PET-OMat-S (machine-learned potential) predicts that Mo2IrAg2Pt3 (Pmm2) (under uniaxial strain of -3% in the [001] direction) has a mean atomic volume of 16 Å3/atom.
GW (G0W0@PBE) predicts that Ge4SSe3 (Pm) (+2% uniaxial deformation along [010], cell otherwise fixed) has a calculated Eg (direct) of 1.519 eV.
LDA gives Cu2CdSnSe4 (Pmm2) a mean atomic volume of 24 Å3/atom. As measured, Cu2CdSnSe4 (I-42m) has a volume of 24.26 Å³/atom (diffraction).
HSE06 predicts that Ni10HgAu (C2/m) (remark: doubtful) has a mean atomic volume of 13 Å3/atom.
HSE06 predicts that Ag3AlGa2S6 (P31c) (under uniaxial strain of +2.4% in the [11-20] direction) has a calculated VBM–CBM gap of 2.0 eV.
r²SCAN predicts that Ga2Sc3N5 (C2/m) (+3% biaxial strain parallel to (010)) has a calculated Eg (direct) of 2.106 eV.
PBEsol gives PbGe3C2 (P3m1) a calculated VBM–CBM gap of 0.0 eV.
SCAN+rVV10 predicts that AuS2I (C2221) has a CBM effective mass of 0.32 m₀.
MACE-MPA-0 (machine-learned potential) gives In3Al5PAs7 (R3m) a K0 of 69 GPa.
r²SCAN predicts that Si2CN4 (Aea2) (-4.5% biaxial strain parallel to (010)) has a strain energy per atom of 31.37 meV atom⁻¹ and a ⟨σ∥⟩ (tension positive) of -8.791 GPa.
SOGGA predicts that NiPtAgCuGa4 (Pmm2) has a formation energy from the elements of -0.2 eV per atom.
RPA@r2SCAN predicts that Mg2PbF6 (P-31m) has a formation energy from the elements of -3.3 eV per atom.
PBEsol predicts that Pb4STe3 (R-3m) (-3% biaxial strain parallel to (0001)) has a strain energy per atom of 12.25 meV atom⁻¹ and a ⟨σ∥⟩ (tension positive) of -2.128 GPa.
PBEsol predicts that LuAl2GaN4 (Cmmm) has a polycrystalline transverse sound velocity of 4.258 km s⁻¹ and a Debye temperature from elastic constants of 654.4 K.
WC predicts that ScVTa2O8 (P2) has a total magnetic moment per atom of 0.2 μB/atom.
HSE06 predicts that BaV3O8 (C2/m) (with the lattice vectors of CaV3O8) has a calculated VBM–CBM gap of 2.4 eV.